{"formula": "PtS2", "sg": "P-3m1", "xc": "optB86b-vdW", "remark": "without LO-TO splitting", "top optical phonon [cm-1]": 329, "observed": "PtS2 (P-3m1): highest zone-centre phonon = 343 cm⁻¹ (film, Raman)"}
{"formula": "ZnCu2SnO4", "sg": "P4mm", "xc": "PBE+U", "remark": "doubtful", "density of states within about 0.2 eV of the Fermi level [states/eV per atom]": 0.283}
{"formula": "Cd3ZnS2Se2", "sg": "Pm", "case": "under uniaxial strain of -1.5% in the [010] direction", "xc": "PBE", "hole mass (harmonic mean over directions) [m_e]": 0.237, "energy relative to the unstrained cell [meV/atom]": 1.030, "uniaxial stress, positive in tension [GPa]": -0.737}
{"formula": "AlNbO4", "sg": "Cmmm", "case": "+2% equibiaxial strain in (001), other strain components zero", "xc": "rSCAN", "mean electron mass [m_e]": 0.88}
{"formula": "Lu2ScInN4", "sg": "I-4m2", "xc": "RPBE", "volume [Å³/atom]": 13.4}
{"formula": "Mg2SSe", "sg": "P3m1", "xc": "PBE0", "theoretical smallest direct gap [eV]": 4.429}
{"formula": "Nb4VN5", "sg": "R-3m", "xc": "PET-OMat-S (machine-learned potential)", "volume [Å³/atom]": 10.6}
{"formula": "YAlN2", "sg": "P4/mmm", "xc": "PET-MAD-S 1.6+D3(BJ) (machine-learned potential)", "lowest optical phonon at the zone centre (negative if imaginary) [cm⁻¹]": -322.0}
{"formula": "La4Zr3O12", "sg": "R-3", "xc": "PBEsol", "volume [Å³/atom]": 13.5}
{"formula": "AuAg2In2", "sg": "Aea2", "xc": "PBE", "remark": "doubtful: it includes the strain energy of another functional's geometry", "energy of formation [eV/atom]": 0.08}
{"formula": "TaNbMo4P6", "sg": "Cm", "case": "biaxially strained by -4.5% in the (100) plane", "xc": "r2SCAN", "remark": "doubtful: the average over energy may be far from the value at the Fermi level itself, and can even change the other way", "density of states within about 0.4 eV of the Fermi level [states/eV per atom]": 0.415}
{"formula": "YbZnS2", "sg": "R-3m", "case": "P = 2 GPa", "xc": "PBE", "remark": "4f levels left out", "theoretical band gap [eV]": 2.22}
{"formula": "K3Cl2I", "sg": "P-6m2", "case": "P = 4 GPa", "xc": "LDA", "remark": "without LO-TO splitting", "top optical phonon [cm-1]": 237}
{"formula": "BiAl3O6", "sg": "R3", "xc": "SevenNet-0 (machine-learned potential)", "shear modulus (Hill average) [GPa]": 83.93, "Young's modulus (Hill average) [GPa]": 214.2, "elastic constant C11 [GPa]": 318.1, "elastic constant C12 [GPa]": 129.6, "elastic constant C13 [GPa]": 75.27, "elastic constant C33 [GPa]": 257.5}
{"formula": "FeCoB", "sg": "Ima2", "case": "biaxially strained by +0.75% in the (001) plane", "xc": "PBEsol", "lattice constant a [Å]": 4.180, "lattice constant b [Å]": 5.013, "lattice constant c [Å]": 4.937, "density [g/cm³]": 8.063, "mean distance to the nearest neighbour [Å]": 2.109, "shortest distance from Fe to its first shell of neighbours [Å]": 2.129}
{"formula": "NbMoN", "sg": "P3m1", "xc": "LDA", "energy of formation [eV/atom]": -0.87}